DFT results

Crystal	Symmetry	System	Functional	Remark	VBM depth below vacuum [eV]	lab value
(100) antiferrodistortive STO surface	-	8.3 Å film	GGA-PBE	-	6.07	SrTiO3 (cubic perovskite, Pm-3m): ionisation energy 7.5 eV ((001) face, photoelectron spectroscopy)
(010) ordered In0.6Al0.4P0.8Sb0.2 surface	No. 8	4.1 Å film	GGA-PBE	-	5.66	-
(11-20) ordered Sn0.25Si0.75C surface	No. 156	8.0 Å film	GGA-PBEsol	-	5.03	-
InP	-	(110) film, about 8 Å thick	PW91	-	5.29	-
(110) zinc-blende Si0.5Ge0.5 surface	-	9.9 Å film, hydrogen-capped	HSE06@PBE	-	4.85	-
(001) tetragonal scheelite BVO surface	No. 88	5.8 Å film	r²SCAN	-	7.57	-
(11-20) ordered In0.5Ga0.5P surface	No. 156	8.0 Å film	GGA-PBEsol	-	5.44	-
boron nitride (BN)	No. 187	freestanding sheet, 2 layers	HSE	doubtful	6.65	-
(100) InSc2YN4 surface	No. 119	9.2 Å film	GGA-PBEsol	-	3.76	-
(010) SnGe2Se3 surface	No. 8	6.0 Å film	HSEsol	-	4.92	-
(11-20) wurtzite gallium phosphide surface	No. 186	5.8 Å film	PBE+D3	-	5.67	GaP (F-43m): ionisation energy 5.86 eV
(110) ordered K0.5Rb0.5Au surface	No. 225	14.5 Å film	HSE	-	3.45	-